DFT results

Compound; Space group; Case; Functional; Remark; Result; measured
LiHfPtGa; F-43m; -; HSE06; -; theoretical lowest direct bandgap 2.596 eV; -
PbMg3SSe3; Pmm2; -; GLLB-SC; -; theoretical lowest direct bandgap 2.822 eV; -
CaGeN; P4/nmm; +3% uniaxial strain along [001], other dimensions held; r2SCAN; -; "electronic density of states near the Fermi level (within about 0.2 eV) 0.168 states/eV per atom; strain energy 11.65 meV per atom; uniaxial stress σ (positive in tension) 7.373 GPa"; -
In4Al3P6Bi; Cm; -; LDA; -; mean atomic volume 23.8 Å³ per atom; -
ScGe2BiSe5; P3m1; -; TASK; -; electronic density of states near the Fermi level (within about 0.2 eV) 0.179 states/eV per atom; -
Cd2SnGeN4; I-4; -; AK13; -; hole conductivity effective mass (directional harmonic mean) 0.328 m₀; -
K2AgOBr; P4/mmm; -; r2SCAN; without LO-TO splitting; highest optical phonon frequency at Γ 606 cm-1; -
MgGa; P-6m2; -; MACE-MPA-0 (machine-learned potential); -; mean atomic volume 20.0 Å³ per atom; MgGa (I41/a): volume = 19.16 Å³/atom (diffraction)
Al3BP3As; Pmm2; +0.75% biaxial strain in the (001) plane; PBEsol; -; softest optical mode frequency at q = 0 (negative if unstable) 88.42 cm-1; -
FeNiP; P4/nmm; -; SevenNet-l3i5 (machine-learned potential); -; bulk modulus B 190 GPa; -
Ca2CuO3; Immm; -3% uniaxial strain along [100]; r2SCAN; without LO-TO splitting; highest optical phonon frequency at Γ 650 cm-1; unstrained Ca2CuO3 (Immm): highest zone-centre phonon = 670 cm⁻¹ (powder, FTIR transmission)
SrZn4Pd; P-6m2; -; HSE06; -; theoretical E_gap 0.00 eV; -
YAgAu2; P4/mmm; -; HSE06; -; formation energy -0.45 eV/atom; -
cubic perovskite SrFeO3; Pm-3m; -; HSE06; -; "electronic density of states near the Fermi level (within about 0.4 eV) 0.078 states/eV per atom; spin polarisation near the Fermi level 98.74 %; highest zone-center phonon frequency of the computed cell 534.4 cm-1; maximum site-projected spin moment 3.638 μB"; ordered moment = 2.7 μB (cubic perovskite, for Fe, 77 K, stoichiometric, helical order)
Sc2Zn4AlGa3; C222; on the lattice of Y2Zn4AlGa3; r2SCAN; -; "average nearest-neighbour interatomic distance 2.573 Å; ⟨dNN⟩ (Sc site, 16-fold coordination) 3.246 Å"; -
Pt8Ag; I4/mmm; -; PBEsol; -; "elastic stiffness constant C33 337.8 GPa; elastic stiffness constant C44 94.40 GPa; Poisson's ratio (Voigt–Reuss–Hill average) 0.371; polycrystalline longitudinal sound velocity 4.249 km/s; speed of sound (shear waves, polycrystal) 1.926 km/s; Debye characteristic temperature from elastic data 261.2 K"; -